Calculated properties

a learned potential, on a structure that the potential relaxed and DFT didn't predicts that FePtSi (space group Pnma) has a volume by a learned potential, on a structure that it relaxed and DFT didn't of 13.28 Å³ per atom, a formation energy by a learned potential, on a structure that it relaxed and DFT didn't of -0.412 eV per atom and an energy above rivals by a learned potential, on a structure that it relaxed and DFT didn't of 61 meV per atom.
a learned potential, on a structure that the potential relaxed and DFT didn't gives CaGeB₂O₆ (space group No. 15) a volume by a learned potential, on a structure that it relaxed and DFT didn't of 8.55 Å³ per atom, a formation energy by a learned potential, on a structure that it relaxed and DFT didn't of -2.652 eV per atom and an energy above rivals by a learned potential, on a structure that it relaxed and DFT didn't of 104 meV per atom.
a learned potential, on a structure that the potential relaxed and DFT didn't gives Mg₆HfO₈ (space group No. 63) a volume by a learned potential, on a structure that it relaxed and DFT didn't of 10.25 Å³ per atom, a formation energy by a learned potential, on a structure that it relaxed and DFT didn't of -3.186 eV per atom and an energy above rivals by a learned potential, on a structure that it relaxed and DFT didn't of 94 meV per atom.
a learned potential, on a structure that the potential relaxed and DFT didn't predicts that HfTi3W2C5N (space group P63mc) has a volume by a learned potential, on a structure that it relaxed and DFT didn't of 10.33 Å³ per atom, a formation energy by a learned potential, on a structure that it relaxed and DFT didn't of -0.834 eV per atom and an energy above rivals by a learned potential, on a structure that it relaxed and DFT didn't of 48 meV per atom.
a learned potential, on a structure that the potential relaxed and DFT didn't predicts that CaLaMgAlO₅ (space group No. 5) has a volume by a learned potential, on a structure that it relaxed and DFT didn't of 12.61 Å³ per atom, a formation energy by a learned potential, on a structure that it relaxed and DFT didn't of -3.396 eV per atom and an energy above rivals by a learned potential, on a structure that it relaxed and DFT didn't of 120 meV per atom.
a learned potential, on a structure that the potential relaxed and DFT didn't predicts that Li7RhO16 (space group C2/m) has a volume by a learned potential, on a structure that it relaxed and DFT didn't of 8.93 Å³ per atom, a formation energy by a learned potential, on a structure that it relaxed and DFT didn't of -0.959 eV per atom and an energy above rivals by a learned potential, on a structure that it relaxed and DFT didn't of 138 meV per atom.
a learned potential, on a structure that the potential relaxed and DFT didn't gives ErNiSn (space group No. 186) a volume by a learned potential, on a structure that it relaxed and DFT didn't of 19.88 Å³ per atom, a formation energy by a learned potential, on a structure that it relaxed and DFT didn't of -0.723 eV per atom and an energy above rivals by a learned potential, on a structure that it relaxed and DFT didn't of 43 meV per atom. When ErNiSn (Pnma) is measured, the volume is 19.88 Å³/atom (diffraction).
a learned potential, on a structure that the potential relaxed and DFT didn't gives AlRe₃N₆ (space group No. 193) a volume by a learned potential, on a structure that it relaxed and DFT didn't of 10.31 Å³ per atom, a formation energy by a learned potential, on a structure that it relaxed and DFT didn't of -0.198 eV per atom and an energy above rivals by a learned potential, on a structure that it relaxed and DFT didn't of 152 meV per atom.
a learned potential, on a structure that the potential relaxed and DFT didn't gives CsZr₁₄Ga₄Sn₂Si₈ (space group No. 71) a volume by a learned potential, on a structure that it relaxed and DFT didn't of 19.84 Å³ per atom, a formation energy by a learned potential, on a structure that it relaxed and DFT didn't of -0.787 eV per atom and an energy above rivals by a learned potential, on a structure that it relaxed and DFT didn't of 50 meV per atom.
a learned potential, on a structure that the potential relaxed and DFT didn't gives Sr3Cu2F12 (space group Ia-3d) a volume by a learned potential, on a structure that it relaxed and DFT didn't of 14.75 Å³ per atom, a formation energy by a learned potential, on a structure that it relaxed and DFT didn't of -2.884 eV per atom and an energy above rivals by a learned potential, on a structure that it relaxed and DFT didn't of 31 meV per atom.
a learned potential, on a structure that the potential relaxed and DFT didn't gives ReB (space group No. 187) a volume by a learned potential, on a structure that it relaxed and DFT didn't of 10.49 Å³ per atom, a formation energy by a learned potential, on a structure that it relaxed and DFT didn't of -0.279 eV per atom and an energy above rivals by a learned potential, on a structure that it relaxed and DFT didn't of 40 meV per atom.
a learned potential, on a structure that the potential relaxed and DFT didn't gives Ba₂Ga₂O₅ (space group No. 74) a volume by a learned potential, on a structure that it relaxed and DFT didn't of 14.22 Å³ per atom, a formation energy by a learned potential, on a structure that it relaxed and DFT didn't of -2.612 eV per atom and an energy above rivals by a learned potential, on a structure that it relaxed and DFT didn't of 97 meV per atom.
a learned potential, on a structure that the potential relaxed and DFT didn't gives La₃Al₃V₂O₁₂ (space group No. 230) a volume by a learned potential, on a structure that it relaxed and DFT didn't of 12.27 Å³ per atom, a formation energy by a learned potential, on a structure that it relaxed and DFT didn't of -3.414 eV per atom and an energy above rivals by a learned potential, on a structure that it relaxed and DFT didn't of 46 meV per atom.
a learned potential, on a structure that the potential relaxed and DFT didn't predicts that Y₅Sc₂Pt₂ (space group No. 15) has a volume by a learned potential, on a structure that it relaxed and DFT didn't of 26.27 Å³ per atom, a formation energy by a learned potential, on a structure that it relaxed and DFT didn't of -0.601 eV per atom and an energy above rivals by a learned potential, on a structure that it relaxed and DFT didn't of 66 meV per atom.
a learned potential, on a structure that the potential relaxed and DFT didn't predicts that Li2ScZrPd2 (space group P4mm) has a volume by a learned potential, on a structure that it relaxed and DFT didn't of 17.08 Å³ per atom, a formation energy by a learned potential, on a structure that it relaxed and DFT didn't of -0.440 eV per atom and an energy above rivals by a learned potential, on a structure that it relaxed and DFT didn't of 105 meV per atom.
a learned potential, on a structure that the potential relaxed and DFT didn't gives Ti₂BC (space group No. 11) a volume by a learned potential, on a structure that it relaxed and DFT didn't of 10.63 Å³ per atom, a formation energy by a learned potential, on a structure that it relaxed and DFT didn't of -0.865 eV per atom and an energy above rivals by a learned potential, on a structure that it relaxed and DFT didn't of 43 meV per atom.